{"compound": "MnRh2Al3", "space_group": "P4/mmm", "system": "+3% biaxial strain in the (110) plane, other dimensions held", "method": "r²SCAN+SOC", "calculated band gap [eV]": 0.0}
{"compound": "orthorhombic ordered Si0.5Ge0.125Sn0.375", "space_group": "Pmm2, #25", "method": "DFT-PBEsol", "bulk elastic modulus [GPa]": 65}
{"compound": "Ti3Mo2Al", "space_group": "P4/mmm", "method": "PET-OMat-S (machine-learned potential)", "cell volume per atom [Å^3/atom]": 16}
{"compound": "orthorhombic In4Ga2NPSb4", "space_group": "Pmm2, #25", "method": "DFT-HSE06", "remark": "doubtful: the cell and its end members may not have kept one structure", "mixing energy relative to In6NPSb4 and Ga6NPSb4 in the Pmm2 structure [meV per atom]": 57.68}
{"compound": "rhombohedral VTa4", "space_group": "R-3m, #166", "method": "vdW-DF", "average DOS within approximately ±0.2 eV of the Fermi level [states/eV per atom]": 1.461}
{"compound": "orthorhombic Ca2Rh2Ag", "space_group": "Immm, #71", "method": "DFT-PBEsol", "calculated band gap [eV]": 0.0}
{"compound": "KNa4Br5", "space_group": "R-3m", "method": "DFT-r2SCAN", "lowest Γ-point phonon frequency excluding acoustic modes (imaginary reported as negative) [cm-1]": 39.58}
{"compound": "tetragonal CdMg4S4Se", "space_group": "I-4m2, #119", "method": "DFT-HSE06", "remark": "doubtful: it includes the strain energy of another functional's geometry", "E_form [eV per atom]": -1.4}
{"compound": "monoclinic InAl6Sb3As4", "space_group": "C2/m, #12", "method": "DFT-r2SCAN", "E_form [eV per atom]": -0.1}
{"compound": "rhombohedral ordered MgS0.25Te0.75", "space_group": "R3m, #160", "method": "DFT-r2SCAN", "E_form [eV per atom]": -1.2}
{"compound": "cubic Sr2TiRuO6", "space_group": "Fm-3m, #225", "method": "WC", "magnetization M [μB/atom]": 0.2}
{"compound": "hexagonal ordered Cu3In0.5Al0.5", "space_group": "P-6m2, #187", "method": "PET-OMAD-S (machine-learned potential)", "E_form [eV per atom]": -0.1}
{"compound": "orthorhombic Y2AgSn", "space_group": "Amm2, #38", "method": "WC", "average DOS within approximately ±0.2 eV of the Fermi level [states/eV per atom]": 0.776, "mean Fermi speed [10⁵ m/s]": 2.730}
{"compound": "tetragonal TiNbMoZn", "space_group": "P4mm, #99", "method": "r²SCAN+rVV10", "average DOS within approximately ±0.2 eV of the Fermi level [states/eV per atom]": 0.819, "mean Fermi speed [10⁵ m/s]": 2.859}
{"compound": "hexagonal FrYO2", "space_group": "P63/mmc, #194", "method": "DFT-HSE06", "lowest Γ-point phonon frequency excluding acoustic modes (imaginary reported as negative) [cm-1]": 32.60}
{"compound": "orthorhombic ordered Mg0.5Hg0.5S", "space_group": "Pmn21, #31", "method": "DFT (LDA)", "hole effective mass (harmonic mean over directions) [m_e]": 0.806, "shear modulus (VRH average) [GPa]": 20.77, "E_Hill [GPa]": 56.08, "VRH Poisson's ratio": 0.350, "polycrystalline P-wave velocity [km/s]": 3.978}
{"compound": "orthorhombic Ge2Sc", "space_group": "Fmmm, #69", "method": "HISS", "cell volume per atom [Å^3/atom]": 18}
{"compound": "KNa2BN2", "space_group": "I4/mmm", "method": "MS1", "cell volume per atom [Å^3/atom]": 15}
{"compound": "Cd2Zn3Se3Te2", "space_group": "R3m", "system": "+0.5% biaxial strain in the (11-20) plane", "method": "DFT-r2SCAN", "a-axis lattice constant [Å]": 4.264, "lattice parameter c [Å]": 52.84, "density [g/cc]": 5.492, "mean NN distance [Å]": 2.559, "minimum distance from Te to its nearest neighbors [Å]": 2.626, "maximum first-shell bond length around tellurium [Å]": 2.807}
{"compound": "orthorhombic Ca3In2Ge", "space_group": "Cmmm, #65", "method": "DFT-PBEsol", "lowest Γ-point phonon frequency excluding acoustic modes (imaginary reported as negative) [cm-1]": 48.96}
{"compound": "Ag", "space_group": "Fm-3m", "system": "+0.75% biaxial strain in the (110) plane", "method": "DFT-PBEsol", "electron-phonon coupling strength λ": 0.127, "conduction-electron mean free path at 300 K [nm]": 51.43, "lab value": "unstrained Ag (Fm-3m): electron–phonon coupling constant 0.11 (tunnelling)"}
{"compound": "Ba2SrHf2O7", "space_group": "I4/mmm", "method": "DFT-r2SCAN", "remark": "without LO-TO splitting", "top zone-centre optical mode [cm-1]": 741}
{"compound": "monoclinic FeRuRh10", "space_group": "C2/m, #12", "method": "DFT-r2SCAN", "remark": "not the ground state", "density [g/cc]": 12.04, "mean NN distance [Å]": 2.655, "a-axis lattice constant [Å]": 7.587, "lattice constant b [Å]": 7.608, "lattice parameter c [Å]": 5.974, "lattice angle β of the conventional cell [deg]": 108.5}
{"compound": "PdAl2", "space_group": "Fm-3m", "system": "+4.5% shear strain between [110] and [001]", "method": "EAM (force field)", "remark": "without LO-TO splitting", "top zone-centre optical mode [cm-1]": 222}
{"compound": "tetragonal SrMnGe", "space_group": "P4/nmm, #129", "method": "DFT-PBEsol", "remark": "without LO-TO splitting", "top zone-centre optical mode [cm-1]": 280}
{"compound": "cubic HfMnRuRh", "space_group": "F-43m, #216", "method": "DFT-PBEsol", "E_form [eV per atom]": -0.4}
{"compound": "trigonal Ta3MoAl2C2", "space_group": "P3m1, #156", "method": "DFT-r2SCAN", "cell volume per atom [Å^3/atom]": 14}
{"compound": "orthorhombic Lu2Sc2S4BrCl3", "space_group": "Fmm2, #42", "method": "DFT-r2SCAN", "CBM effective mass [m_e]": 1.58}
{"compound": "rhombohedral ZnPbF6", "space_group": "R-3, #148", "system": "+3% [1-100] uniaxial strain", "method": "DFT-PBEsol", "cell volume per atom [Å^3/atom]": 15, "lab value": "unstrained ZnPbF6 (R-3): volume 13.86 Å³/atom (diffraction)"}
{"compound": "B20 RhSi", "method": "PET-OMAD-S (machine-learned potential)", "bulk elastic modulus [GPa]": 228}
{"compound": "Ba2Mg2O2SeTe", "space_group": "P3m1", "method": "SevenNet-0 (machine-learned potential)", "lowest Γ-point phonon frequency excluding acoustic modes (imaginary reported as negative) [cm-1]": 44.89}
{"compound": "hexagonal Rh3Al5", "space_group": "P-6m2, #187", "method": "DFT-HSE06", "cell volume per atom [Å^3/atom]": 15}